First-principles data

GFN1-xTB (tight binding) predicts that In5PAs4 (R3m) (remark: without LO-TO splitting) has a highest zone-center phonon frequency of 337 cm-1.
SCAN gives a sheet of KI an ionization energy of 6.01 eV.
rev-vdW-DF2 gives In3Au5O4 (Cm) a density of states within about 0.4 eV of the Fermi level of 0.166 states/eV per atom.
PBEsol+D3(BJ) predicts that Bi2S3 (R-3m) (+1% uniaxial strain along [11-20]) has a volume of 24.3 Å³/atom. When unstrained Bi2S3 (Pnma) is measured, the volume is 25.11 Å³/atom (diffraction).